{"compound": "SrZn2O3", "space_group": "Cmc21", "method": "HSEsol", "average volume per atom [Å3/atom]": 13.8}
{"compound": "gadolinium yttrium oxide (Gd₃YO₆)", "space_group": "R3̄, No. 148", "method": "r²SCAN", "average volume per atom [Å3/atom]": 15.6}
{"compound": "magnesium molybdenum oxide (MgMo₂O₄)", "space_group": "Fd3̄m, No. 227", "method": "HSE", "average volume per atom [Å3/atom]": 11.6}
{"compound": "ZnBeSi₂N₄", "space_group": "Pc, No. 7", "method": "HSE06+D3", "average volume per atom [Å3/atom]": 9.1}
{"compound": "spinel Ni₂GeO₄", "method": "r2SCANh", "average volume per atom [Å3/atom]": 9.9}
{"compound": "Ga4Cr2O9", "space_group": "P-3c1", "method": "r2SCAN+U", "average volume per atom [Å3/atom]": 9.7}
{"compound": "RbBiCl4", "space_group": "Cmc21", "method": "r2SCAN+rVV10", "average volume per atom [Å3/atom]": 32.6}
{"compound": "ThAu₂ intermetallic", "space_group": "P6/mmm, No. 191", "method": "r²SCAN", "average volume per atom [Å3/atom]": 22.7, "experimental value": "volume 22.25 Å³/atom (diffraction)"}